Crystal, Space group, System, Theory, Remark, Result, expt.
Rb2AsSnH, P2_1/m, -, PBEsol, -, electron band mass 0.18 m_0, -
NaSr3RuO6, R-3c, "neutral Cu at an interstitial site, 44-atom supercell", r2SCAN, not the ground state, computed largest spacing between adjacent energy levels near the Fermi level 0.844 eV; computed E_gap (HOMO-LUMO) 0.000 eV, -
CaCoPdGe2, I-4m2, -, rVV10, -, DOS near EF (about ±0.4 eV) 0.604 states/eV per atom; degree of spin polarisation around EF -0.61 %; largest atomic spin magnetic moment 0.786 μB, -
La2GeMoO8, I-4, "neutral La vacancy (site 2 of 2), 24-atom cell", r2SCAN+rVV10, -, total spin magnetic moment of the cell 3 μB; largest atomic spin magnetic moment 0.614 μB, -
CsRbIrClBr5, Imm2, -, r2SCAN, -, DOS near EF (about ±0.4 eV) 0.563 states/eV per atom; degree of spin polarisation around EF -54.27 %; largest atomic spin magnetic moment 0.604 μB; mixing enthalpy with respect to I4mm Cs2IrClBr5 and I4mm Rb2IrClBr5 2.395 meV per atom, -
HfPt3S8, C2/m, "2D sheet, number of layers: 1", TASK, -, computed Eg (direct) 1.650 eV, -
Fe3O4, I4_1/amd, "Bi dopant on a Fe site (4-fold site), 1/12 substitution", AM05+U, -, DOS near EF (about ±0.4 eV) 0.210 states/eV per atom; degree of spin polarisation around EF -95.47 %; total spin magnetic moment of the cell 51 μB; largest atomic spin magnetic moment 4.335 μB, -
Ag4TeO4S, P213, -, r2SCAN+rVV10, -, computed largest spacing between adjacent energy levels near the Fermi level 1.370 eV; computed E_gap (HOMO-LUMO) 1.370 eV, -
CsAgCl2, P4/nmm, -, HSE06, -, computed energy band gap 3.61 eV, "CsAgCl2 (Cmcm): optical gap = 4.17 eV (powder, UV-vis spectrum)"
TiNb4Mo5, P4/mmm, -, PET-OMAD-S (machine-learned potential), -, Voigt–Reuss–Hill shear modulus 44.94 GPa; E_VRH 125.0 GPa; elastic stiffness c11 295.5 GPa; elastic stiffness c12 140.5 GPa; elastic stiffness c13 139.4 GPa; elastic stiffness c33 293.3 GPa, -
MgV4AlC2, P-6m2, -, r2SCAN+D3(BJ), -, average volume per atom 12.3 Å³ per atom, -
(100)-oriented Sc2Zn surface, I4/mmm, d_slab = 8.1 Å, LDA, doubtful: it includes the strain energy of another functional's geometry, surface energy 1.70 J m-2, -
Hf3ZrS6Se2, Pm, "neutral vacant Hf site (site 3 of 3), 24-atom supercell", HSEsol, -, computed largest spacing between adjacent energy levels near the Fermi level 1.558 eV; computed E_gap (HOMO-LUMO) 1.558 eV, -
W5Si3, C2/c, "Cd substituting for W (6-fold site), 1 in 20", r2SCAN, -, DOS near EF (about ±0.4 eV) 0.530 states/eV per atom, -
Hg2SeTe, Pmn21, "(100) surface, 13.4 Å film", HSE06, -, computed energy band gap 1.03 eV, -
HfZr5N6, P-6m2, "neutral Zr vacancy (site 3 of 3), 48-atom cell", r2SCAN, -, average outward displacement of the defect's nearest neighbors 0.106 Å; largest displacement of a host atom 0.107 Å, -
Rb2CdSbH, P21/m, "(010) surface, 9.4 Å film", r2SCAN, -, computed energy band gap 1.38 eV, -
Ta2V3Mo, R-3m, "neutral N at an interstitial site, 24-atom supercell", HSE06, -, DOS near EF (about ±0.4 eV) 0.364 states/eV per atom, -
Sn2GeSe3, P3m1, "(11-20) surface, 4.1 Å film", r2SCAN, -, conduction band minimum below the vacuum level 3.68 eV, -
(100)-oriented La4Pd2Ag5 surface, P2/m, d_slab = 7.4 Å, PBEsol, -, workfunction 3.88 eV, -
ordered TiIn0.5Al0.5, P4/mmm, "Mo dopant on a Ti site, 1/16 substitution", WC, -, DOS near EF (about ±0.4 eV) 0.814 states/eV per atom, -
HgZn4S3Se2, Imm2, -, r2SCAN, -, average volume per atom 22.0 Å³ per atom, -
Sr3LaPt8, Cm, "neutral La antisite on the Sr site (next to 1 La, 12 Pt and 3 Sr), 36-atom supercell", MGGAC, -, DOS near EF (about ±0.4 eV) 0.563 states/eV per atom, -
TaNb2AlB8, P6/mmm, "C dopant on a B site (site 2 of 2), 1/32 substitution", r2SCAN, -, ΔE_sub 1.92 eV, -